## TiMoSi6C8 (space group R3m, rhombohedral), under 5 GPa
r2SCAN meta-GGA results
lattice parameter along the a axis: 3.086 angstrom
lattice parameter c: 62.55 angstrom
density: 3.944 g/cm^3
mean nearest-neighbour distance: 1.892 angstrom
shortest Ti–X distance (X in the first shell): 1.967 angstrom
largest Ti–ligand distance in the first coordination shell: 2.090 angstrom

## In3Ga2BSb6 (space group P3m1)
r2SCAN meta-GGA results
theoretical electronic band gap: 0.00 eV

## C12H10Cl2ZnN2O4 (space group P-1, triclinic)
HSE06+D3(BJ) results
effective mass of electrons: 2.33 m_0

## HfZrAg (space group I4mm)
DFT (PBEsol) results
lowest zone-centre optic mode frequency (negative when imaginary): 111.9 1/cm

## BaCa3Rh6Cu2 (space group R3m, rhombohedral), uniaxially strained by -3.6% along [0001]
r2SCAN meta-GGA results
mean lateral strain ε_lat: 0.999 %

## CoPtNi2 (space group I-4m2, tetragonal)
HSE12 results
net magnetic moment μ: 1.10 μB per atom

## LaPtGa2 (space group Cmmm, orthorhombic), -3% (010) biaxial strain
PET-OMat-S (machine-learned potential) results
energy relative to the unstrained structure: 18.12 meV per atom
mean in-plane stress (negative in compression): -4.490 GPa

## silver metavanadate (space group C2/m, monoclinic)
r2SCAN meta-GGA results
remark: doubtful: two programs disagree under PBEsol
reflectance at 589 nm: 24.45 %
index of refraction at 589 nm: 2.953
optical extinction coefficient at a wavelength of 193 nm: 1.295

## Ti4NbN5 (space group I4/mmm, tetragonal), using the Ti4CrN5 cell parameters
r2SCAN meta-GGA results
density of states within about 0.2 eV of the Fermi energy: 0.387 states/eV per atom

## InGa4Al2Sb7 (space group R3m)
DFT (PBEsol) results
volume: 29.6 Å³ per atom

## Mg3MoN3 (space group Cmcm), +0.8% biaxial strain in the (001) plane
HSE06 hybrid DFT results
density of states within about 0.4 eV of the Fermi energy: 0.075 states/eV per atom

## ordered Ga0.4Al0.6As (space group Cm, monoclinic)
HSE06 hybrid DFT results
volume: 22.9 Å³ per atom

## V9W4 (space group R-3m, rhombohedral)
PET-OMat-S (machine-learned potential) results
incompressibility: 215 GPa

## MgFePd6 (space group P4/mmm, tetragonal), -2% (001) biaxial strain
DFT (PBEsol) results
lattice strain Δd/d0 of the (001) planes: 2.702 %

## Gd3Si7 (space group Cmmm, orthorhombic)
HSE06 hybrid DFT results
density of states within about 0.2 eV of the Fermi energy: 0.223 states/eV per atom
spin polarisation near the Fermi level: -15.32 %
largest atomic spin magnetic moment: 7.098 Bohr magnetons

## InZr3C2 MAX phase
PET-OMat-S (machine-learned potential) results
elastic tensor component C44: 72.94 GPa
Poisson's ratio νH in the Hill approximation: 0.222
polycrystalline longitudinal elastic wave velocity vl: 5.976 km/s
polycrystalline shear wave velocity: 3.571 km/s
elastic Debye temperature θD: 460.2 K

## CsRbO8BrCl (space group R3m)
HSE06 hybrid DFT results
onset energy of strong light absorption (abs. coeff. 10/μm): 7.442 eV
reflectance at 589 nm: 4.418 %
index of refraction at 589 nm: 1.532
optical extinction coefficient at a wavelength of 589 nm: 0.000
index of refraction at 193 nm: 1.710
optical extinction coefficient at a wavelength of 193 nm: 0.006

## La2OSeF2 (space group R-3m, rhombohedral), under 16 GPa
DFT (PBEsol) results
effective mass of electrons: 1.30 m_0

## Pt5Ag3 (space group R-3m, rhombohedral)
HSE06 hybrid DFT results
theoretical electronic band gap: 0.00 eV

## HT-TiPtGe (space group Pnma), -2.25% biaxial strain in the (001) plane, other dimensions held
BLYP results
remark: doubtful: the average over energy may be far from the value at the Fermi level itself, and can even change the other way
density of states within about 0.4 eV of the Fermi energy: 0.440 states/eV per atom

## Ag3AlGa2S6 (space group P31c, trigonal), uniaxially strained by +0.8% along [11-20]
B1WC results
theoretical smallest valence-to-conduction band gap at the same k-point: 2.272 eV

## Nb4FeIr3 (space group I4/mmm)
HSE06 hybrid DFT results
density of states within about 0.2 eV of the Fermi energy: 0.801 states/eV per atom

## Nb2TiGeC4 (space group P3m1, trigonal), using the Nb2TiSiC4 cell parameters
HSE06 hybrid DFT results
theoretical electronic band gap: 0.00 eV

## Al2Ga2BP5 (space group R3m, rhombohedral), ordered R3m structure with 0% unlike-atom pairs
PET-OMAD-S (machine-learned potential) results
configurational energy relative to the ordered R3m structure containing 43% unlike pairs: 0.315 meV per atom

## ordered PbS0.5Se0.5 (space group Pmn21, orthorhombic)
PET-OMat-S (machine-learned potential) results
volume: 28.7 Å³ per atom

## Ba2LaRuO6 (space group R-3, rhombohedral), uniaxially strained by +1% along [0001]
HSE06 hybrid DFT results
volume: 15.6 Å³ per atom
observed: unstrained Ba2LaRuO6 (P-1): volume = 15.59 Å³/atom (diffraction)

## CoGaGe (space group Pnma, orthorhombic), -2.25% (001) biaxial strain
MACE-MPA-0 (machine-learned potential) results
energy relative to the unstrained structure: 8.857 meV per atom
mean in-plane stress (negative in compression): -4.401 GPa

## ScAgHfS4 (space group Imma, orthorhombic)
DFT (PBEsol) results
volume: 21.2 Å³ per atom

## HfScCu2Si2 (space group P21/m, monoclinic)
r2SCAN meta-GGA results
⟨dNN⟩ (Hf site, 16-fold coordination): 3.006 angstrom

## CrCo3 (space group I4/mmm, tetragonal), +0.5% (001) biaxial strain
DFT (PBEsol) results
remark: doubtful
net magnetic moment μ: 0.38 μB per atom

## NbCu3 (space group Pm-3m, cubic), using the NbRu3 cell parameters
PBEsol+SOC results
remark: doubtful
density of states within about 0.2 eV of the Fermi energy: 1.524 states/eV per atom
largest atomic spin magnetic moment: 0.736 Bohr magnetons

## carbon dioxide (space group Pa-3, cubic), under 2 GPa
HSE06+D3 results
remark: doubtful
directional harmonic mean hole mass ⟨1/mh*⟩⁻¹: 3.857 m_0